Simulation summary

compound; space group; case; functional; remark; result; experimental value
GeLaSn; No. 119; -; r2SCAN; -; theoretical VBM–CBM gap 0.00 eV; -
MoNbO₆V₂; No. 146; -; PBE; doubtful: it includes the strain energy of another functional's geometry; formation energy referenced to the R3 phases of V₃MoO₆ and Nb₃MoO₆ 2.494 meV per atom; -
stishovite (SiO2); P42/mnm; (110) surface, 8.9 Å film; LDA; doubtful: it includes the strain energy of another functional's geometry; E_surf 1.94 J/m²; SiO2 (phase not stated): mean surface energy 0.2577 J/m² (powder, filler surface in air, sum of dispersion and polar components, gravimetric wetting measurement)
FeKTe₂; No. 15; biaxially strained by +3% in the (010) plane; PBE; -; largest local magnetic moment (spin contribution) 2.965 μB; -
Al; -; (0001) slab, thickness of about 12 Å, with substitution of the outermost Al by Ge; revPBE; doubtful; average DOS within approximately ±0.2 eV of the Fermi level 0.402 states/eV per atom; -
ordered Cd₀.₅Mg₀.₅S₀.₅Se₀.₅; No. 160; -; HSE06@PBE; -; theoretical minimum direct band gap 2.489 eV; -
B20 MnSi; -; -; SevenNet-0 (machine-learned potential); -; volume per atom 11.6 A^3/atom; volume 11.82 Å³/atom (diffraction)
Cd3SSeTe; Imm2; (100) surface, 6.6 Å film; PBEsol+D3(BJ); -; electron affinity 4.19 eV; -
(110)-oriented Ag₂Li₃ surface; No. 123; 6.7 Å thick film; PBEsol; -; E_surf 0.72 J/m²; -
Sn3S5Se; P3m1; neutral S vacancy (site 2 of 5), 36-atom cell, from the pure elements; PBE+D3(BJ); -; E_f 1.79 eV; -
ordered Ge₂.₅Si₀.₅N₄; No. 82; carbon-for-nitrogen substitution (CN) (next to 3 Ge), 1 of 16 replaced; PBE+D3(BJ); -; "theoretical largest energy gap near the Fermi level 0.956 eV; theoretical occupied-unoccupied gap 0.912 eV"; -
ordered Zn₀.₅Cd₀.₅Mn₂S₄; No. 216; -; PBE; -; volume per atom 17.6 A^3/atom; -